Simulation summary

Crystal & Symmetry & Case & expt. & Functional & Remark & Highest-frequency Γ mode without LO–TO splitting [cm^-1] \\
\hline
NiIr$_{4}$Si$_{2}$ & R-3m & (0001)-plane biaxial strain: +4.5% & - & HSE06 & without LO-TO splitting & 394 \\
Ru$_{2}$LaSiAs & I4mm & - & - & PET-MAD-S 1.6 (machine-learned potential) & without LO-TO splitting & 328 \\
Li$_{6}$NI$_{3}$ & P-3m1 & - & - & MACE-MPA-0 (machine-learned potential) & without LO-TO splitting & 654 \\
Mg3Ta2O8 & R-3m & - & - & PET-OMAD-S+D3(BJ) (machine-learned potential) & without LO-TO splitting & 886 \\
cotunnite hafnium dioxide & Pnma & - & HfO2 (monoclinic, P21/c): highest zone-centre phonon = 774 cm⁻¹ (highest Raman-active mode, Raman spectroscopy) & r2SCAN & without LO-TO splitting & 706 \\
orthorhombic Al$_2$InGaAsSb$_3$ & Amm2 & with the lattice vectors of Al$_2$InGaPSb$_3$ & - & vdW-DF2 & without LO-TO splitting & 296 \\
PbSnCaTe$_{3}$ & Imm2 & - & - & r2SCAN & without LO-TO splitting & 164 \\
Ru$_{2}$WSi & P4/mmm & - & - & PBEsol & without LO-TO splitting & 356 \\
Ga$_{3}$InPAs$_{3}$ & Pmm2 & - & - & PET-OMat-S (machine-learned potential) & without LO-TO splitting & 326 \\
Al$_{4}$NP$_{3}$ & P3m1 & - & - & PBEsol & without LO-TO splitting & 691 \\
half-Heusler SnAuMg & F-43m & - & - & SevenNet-l3i5 (machine-learned potential) & without LO-TO splitting & 171 \\
MgCs$_{2}$C$_{2}$O$_{6}$ & R-3m & - & - & PBEsol & without LO-TO splitting & 1409 \\
Hf2InN & P63/mmc & +3% biaxial strain in the (11-20) plane & - & PET-MAD-S 1.6 (machine-learned potential) & without LO-TO splitting & 528 \\
omega-columbium & - & - & - & HSE06 & without LO-TO splitting & 203 \\
NbTiPb$_{2}$O$_{6}$ & P4/mmm & (001)-plane biaxial strain: -1% & - & HISS & without LO-TO splitting & 611 \\
CdCa$_{4}$ & I4/m & - & - & PBEsol & without LO-TO splitting & 168 \\
MoTaNb$_{2}$ & Fm-3m & - & - & SevenNet-0 (machine-learned potential) & without LO-TO splitting & 116 \\
AuCaSrSb & F-43m & +0.75% [100] uniaxial strain & - & PBEsol & without LO-TO splitting & 154 \\
Al$_{2}$AsSb & P3m1 & (10-10)-plane biaxial strain: -1.2% & - & PBEsol & without LO-TO splitting & 363 \\
Al$_{3}$CuRu$_{2}$ & Cmmm & - & - & r2SCAN & without LO-TO splitting & 393 \\
Ga$_{3}$RuCa$_{2}$ & R-3m & - & - & PET-OMat-S (machine-learned potential) & without LO-TO splitting & 226 \\
WV$_{6}$Si & Pm-3 & - & - & PBEsol & without LO-TO splitting & 325 \\
CuC2N3 & Cmcm & -1% biaxial strain in the (010) plane & unstrained CuC2N3 (Cmcm): highest zone-centre phonon = 2294 cm⁻¹ (powder, Raman and infrared spectroscopy) & LDA & doubtful: it relaxed to a cell whose proportions differ from the given one's by over 8%; without LO-TO splitting & 2404 \\
Cu$_{4}$AuHf & F-43m & (001)-plane biaxial strain: -1% & - & r2SCAN & without LO-TO splitting & 347 \\
GaAl3Sb3As & R3m & - & - & MACE-MPA-0 (machine-learned potential) & without LO-TO splitting & 321 \\
Sr$_{3}$SeTe$_{2}$ & P-3m1 & - & - & PBEsol & without LO-TO splitting & 165 \\
antiferroelectric potassium cyanide & - & - & - & r2SCAN & without LO-TO splitting & 2144 \\
Y2SSe2 & R-3m & on the lattice of Bi2SSe2 & - & PET-OMAD-S+D3(BJ) (machine-learned potential) & without LO-TO splitting & 275 \\
CaGe$_{4}$O$_{9}$ & C2 & (010)-plane biaxial strain: -1% & - & r2SCAN & without LO-TO splitting & 917 \\
trifluorosilane & Cmc2$_{1}$ & - & - & rVV10 & without LO-TO splitting & 2334 \\
InLaS$_{2}$ & R-3m & - & - & PET-MAD-S 1.6 (machine-learned potential) & without LO-TO splitting & 273 \\
SnZrBa$_{2}$O$_{6}$ & Fm-3m & - & - & MACE-MPA-0 (machine-learned potential) & without LO-TO splitting & 716 \\